DFT results

ZnBe3Te4 in No. 121, temperature: 300; r2SCAN+rVV10; lattice thermal conductivity along the c axis at room temperature (BTE, r2SCAN) 21.20 W/(m K)
ordered Rb0.75K0.25Te in No. 55; r2SCAN+rVV10; ΔHf -1.0 eV/atom
MnGe(BO3)2 in No. 148; r2SCAN+U, from the elastic constants; polycrystalline P-wave velocity VP 7.99 km s⁻¹; vt (polycrystal) 4.40 km s⁻¹; Debye characteristic temperature from elastic data 678 K
K3As4OBr2Cl4F7 in No. 1; DFT-HSE06; computed E_gap 4.7 eV
Bi2Te in No. 164; DFT-r2SCAN; D_calc 8.33 g/cm3; formation energy with respect to competing phases 5 meV per atom; cohesive energy Ec 2.43 eV/atom; N(EF) 0.04 per eV per atom
(012)-oriented Co2InP surface in No. 59, spin-restricted; DFT-PBEsol; workfunction 4.4 eV
Pa2U2C3 in No. 12; DFT-r2SCAN; bulk modulus B0 90 GPa
Fr2CsH3 in No. 164; DFT-r2SCAN; modulus of elasticity in shear 9 GPa; E-modulus 23 GPa
Cs3P7 in No. 146; r2SCAN+rVV10; D_calc 2.96 g/cm3; cohesive energy Ec 3.20 eV/atom
La3Rh9SiB5 in P-6m2; DFT-r2SCAN; total magnetic moment per atom 0.0 μ_B/atom
Ni5Cu2Be5Zn2 in Pmm2; DFT-r2SCAN (remark: the magnetic order is undecided); total magnetic moment per atom 0.0 μ_B/atom
Be6SiO8 in Pmn21; DFT-HSE06; computed E_gap 8.6 eV
CsCdBr2Cl in P4/mmm, temperature: 600, bands: hse06, doping: 21; Boltzmann transport with scattering in proportion to the density of states (r2SCAN's bands fitted to HSE06's, with spin-orbit coupling); S (p-type, 10²¹ cm⁻³, 600 K, 1/τ ∝ DOS) 43 μV/K
ordered Zr0.5Ti0.5O2 in No. 4; r2SCAN+rVV10; modulus of elasticity in shear 93 GPa; E-modulus 235 GPa [measured: Zr0.5Ti0.5O2 (alloy, Pbcn): Young's modulus = 161 GPa (impulse excitation on ceramics of several porosities)]
V6O13 in Fmmm, (001) surface; DFT-r2SCAN; workfunction 5.3 eV
Cu2ZnBSe3Cl in Pmn21; DFT-HSE06; computed E_gap 2.1 eV
Fe9O10 in P-1; r2SCAN+U; ΔHf -1.5 eV/atom
TlAuS in No. 137; DFT-r2SCAN; modulus of elasticity in shear 5 GPa; E-modulus 13 GPa
NaCa2Zn4N4F in No. 11; DFT-r2SCAN; computed E_gap 1.1 eV
Cu3WO6 in No. 206; r2SCAN+U; D_calc 7.18 g/cm3; formation energy with respect to competing phases 67 meV per atom [measured: Cu3WO6 (Pa-3): density = 6620 kg/m³]
Tl4BaSe7 in No. 90; DFT-HSE06; computed E_gap 1.2 eV
delafossite copper scandium oxide in No. 166, temperature: 300; Boltzmann equation in r2SCAN; average phonon linewidth-to-frequency ratio at room temperature from the Boltzmann transport equation with r2SCAN 1.72 %; Wigner coherence term as a fraction of the total lattice thermal conductivity at room temperature (r2SCAN, Boltzmann transport) 0.66 %
scandium sesquiselenide in No. 167; DFT-HSE06; computed lowest direct bandgap 2.14 eV [measured: Sc2Se3 (Fddd): band gap = 2.13 eV]
YRhTe in No. 216; r2SCAN+rVV10; mean atomic volume 23 Å3/atom